{"compound": "orthorhombic WTe2", "method": "PBE+D3(BJ)", "a [Å]": 3.488, "b lattice parameter [Å]": 6.265, "c-axis lattice parameter [Å]": 13.58, "experiment": "a = 3.496, b = 6.282, c = 14.073 Å (orthorhombic Td, earlier experimental lattice parameter, on the paper's own axes)"}
{"compound": "skutterudite IrSb3", "method": "r2SCAN", "a [Å]": 9.328, "experiment": "a = 9.253 Å"}
{"compound": "MgZnO2", "space_group": "P4/mmm", "system": "Sb substituting for Mg, 1 in 8", "method": "PBEsol", "a [Å]": 3.060, "c-axis lattice parameter [Å]": 4.329, "mean distance between the dopant and its 6 nearest neighbours [Å]": 2.278, "relative change in mean atomic volume [%]": 6.007}
{"compound": "orthorhombic CoTh2N3", "space_group": "Immm", "method": "PBEsol", "a [Å]": 3.526, "b lattice parameter [Å]": 3.750, "c-axis lattice parameter [Å]": 12.41, "crystallographic density D_x [g/cm³]": 11.43, "mean nearest-neighbour distance [Å]": 2.106, "smallest interatomic separation [Å]": 1.875}
{"compound": "Hf6O", "space_group": "P-31c", "method": "r2SCAN", "a [Å]": 5.551, "c-axis lattice parameter [Å]": 10.19}
{"compound": "orthorhombic WO2", "space_group": "Fddd", "method": "LDA", "a [Å]": 5.573, "b lattice parameter [Å]": 5.579, "c-axis lattice parameter [Å]": 8.113, "crystallographic density D_x [g/cm³]": 11.37, "mean nearest-neighbour distance [Å]": 1.972, "mean W–neighbor distance (6 nearest neighbors) [Å]": 2.010, "experiment": "WO2 (P21/c): density = 11.05 g/cm³"}
{"compound": "monoclinic In2Cu3ScO6", "space_group": "C2/m", "method": "PBEsol", "a [Å]": 11.61, "b lattice parameter [Å]": 3.262, "c-axis lattice parameter [Å]": 9.468}
{"compound": "trigonal WHfN", "space_group": "P31m", "system": "substitutional C impurity at the N site (site 1 of 2), 11.1% C", "method": "LDA", "a [Å]": 5.248, "c-axis lattice parameter [Å]": 4.932, "mean distance between the dopant and its 6 nearest neighbours [Å]": 2.156, "relative change in mean atomic volume [%]": 0.328}